r2SCAN run on half-Heusler TaFeSb, biaxially strained by +2.4% in the (111) plane finished: cell length a = 5.973 angstrom, D_calc = 11.19 g/cm³, mean nearest-neighbour distance = 2.514 angstrom, shortest bond length from Fe to its first coordination sphere = 2.498 angstrom, longest Fe–neighbour distance in the first coordination sphere = 2.615 angstrom, lattice strain Δd/d_0 of the (111) planes = -2.001 % [experiment: unstrained TaFeSb (cubic half-Heusler, F-43m): a = 5.938 Å (ceramic, powder XRD)]
rVV10 run on InGa₃Te₃S (P3m1), biaxially strained by +1% in the (0001) plane finished: wavenumber of the lowest-lying optical phonon at the Brillouin zone centre (negative if imaginary) = 17.41 1/cm
r2SCAN run on Sr₂Au₃Ga (Pmm2) finished: cell length a = 4.074 angstrom, unit-cell parameter b = 4.619 angstrom, cell parameter along the c axis = 8.067 angstrom, D_calc = 9.144 g/cm³, mean nearest-neighbour distance = 2.844 angstrom
PBEsol run on HfTa3CN3 (Pm-3m), on the lattice of HfZr3CN3 finished: DOS within ~0.2 eV of E_F = 0.440 states/eV per atom
PET-OMat-S+D3(BJ) (machine-learned potential) run on GaAl₃N₃P (Amm2) finished: volume = 12.7 Å3/atom
PBEsol run on LaYPdZn (Amm2) finished: DOS within ~0.2 eV of E_F = 1.018 states/eV per atom, average band velocity magnitude at E_F = 2.649 10⁵ m/s, modulus of rigidity (Hill average) = 16.29 GPa, Hill-averaged Young's modulus = 45.15 GPa, Drude plasma energy ħω_p averaged over directions = 3.352 eV, mean ρ_0 × λ over crystal directions = 15.06 10⁻¹⁶ Ω m²
r2SCAN run on In2Se (P-3m1), -0.5% biaxial strain in the (11-20) plane finished: lattice strain Δd/d_0 of the (112̄0) planes = 0.329 %
r2SCAN run on Hf₃Si₃N₈ (R3̄m) (remark: without LO-TO splitting) finished: top zone-centre optical mode = 916 1/cm
PBEsol run on Ba₂Zn₂Al (Immm) (remark: without LO-TO splitting) finished: top zone-centre optical mode = 294 1/cm
r2SCAN run on Mg₃ZnO₂S₂ (Pmm2) finished: highest Γ-point phonon frequency of the simulation cell = 608.8 1/cm
evGW@r2SCAN run on tetradymite-type Bi₂Te₂Se (R3̄m), ε_[11̄00] = +3%, uniaxial finished: calculated minimum direct energy gap = 0.511 eV [experiment: unstrained Bi2Te2Se (kawazulite, rhombohedral tetradymite-type, R-3m): band gap = 0.3 eV (single crystal, 295 K, infrared reflectance with Kramers-Kronig analysis)]
WC run on RhAu (I4₁/amd), in the RhPt lattice finished: net magnetic moment μ = 0.30 μB/atom
r2SCAN run on La₂MgZnN (P4/mmm) finished: D_calc = 5.578 g/cm³, mean nearest-neighbour distance = 2.553 angstrom, cell length a = 5.172 angstrom, cell parameter along the c axis = 4.246 angstrom, average distance from the Mg site to its 2 nearest neighbors = 2.123 angstrom
GW (G0W0@r2SCAN) run on CsYIn₂Br₆ (R3) finished: calculated band-gap energy = 5.23 eV
PET-OMAD-S (machine-learned potential) run on In₃PS₃ (Cm) finished: volume = 26.4 Å3/atom
MACE-MPA-0+D3(BJ) (machine-learned potential) run on CaAl₂ZrO₆ (R3) finished: modulus of rigidity (Hill average) = 95.75 GPa, Hill-averaged Young's modulus = 238.2 GPa, C11 = 361.3 GPa, C12 = 152.5 GPa, C13 = 67.23 GPa, C33 = 195.7 GPa
PBEsol run on H₄SnNCl₃ (R3) finished: volume = 18.7 Å3/atom
PET-OMat-S (machine-learned potential) run on Cu2ZnSnS4 (I-4), +1.2% biaxial strain in the (001) plane finished: κ_l,avg (300 K) = 6.657 W/m-K, κ_L perpendicular to c at 300 K = 6.772 W/m-K, lattice thermal conductivity κ_L along c at 300 K = 6.426 W/m-K, κ_l,avg (300 K, no isotope scattering) = 6.710 W/m-K [experiment: unstrained Cu2ZnSnS4 (I-4): thermal conductivity = 4.72 W/(m K) (300 K)]
PET-OMat-S (machine-learned potential) run on Co₂ZrGe₂ (I4/mmm) finished: volume = 14.7 Å3/atom
r2SCAN+rVV10 run on Ti₄MoPt (P4/mmm) finished: volume = 15.9 Å3/atom
HISS+SOC run on Ta₂WN₃ (Amm2) finished: calculated band-gap energy = 0.00 eV
PBEsol run on In3SbTe2 (Immm), at 2 GPa finished: DOS within ~0.2 eV of E_F = 0.279 states/eV per atom
PBEsol run on CdMg2S3 (Cc) finished: volume = 23.2 Å3/atom
HSE06 run on Al3N2P (P3m1) finished: volume = 13.2 Å3/atom
PBEsol run on Ti3C2N (P-3m1) finished: basal-plane ρλ = 10.93 10⁻¹⁶ Ω m², product of resistivity and electron mean free path along the c direction = 16.80 10⁻¹⁶ Ω m², Poisson's ratio (Voigt–Reuss–Hill average) = 0.199, longitudinal acoustic velocity (polycrystalline average) = 10.37 km/s, polycrystalline transverse sound velocity = 6.357 km/s, elastic Debye temperature θ_D = 979.8 K
PBEsol run on Li2TaNbO4 (P-3m1), 2 + 2 superlattice finished: elastic Debye temperature θ_D = 594.8 K
r2SCAN run on MgLi2SnS4 (I-42m) finished: volume = 22.1 Å3/atom
HSE06 run on Li2LaBiTe4 (P2/m) finished: average distance from the La site to its 6 nearest neighbors = 3.211 angstrom
r2SCAN+rVV10+SOC run on SrCdSn (P63mc) finished: volume = 28.6 Å3/atom
LDA run on Ag3Al (Pmm2) finished: calculated band-gap energy = 0.00 eV
PBEsol run on ScMo₂B₆ (P6/mmm) finished: ΔE_f = -0.64 eV/atom
r2SCAN+D3(BJ) run on Mg₂AsPS₆ (R3) (remark: without LO-TO splitting) finished: top zone-centre optical mode = 572 1/cm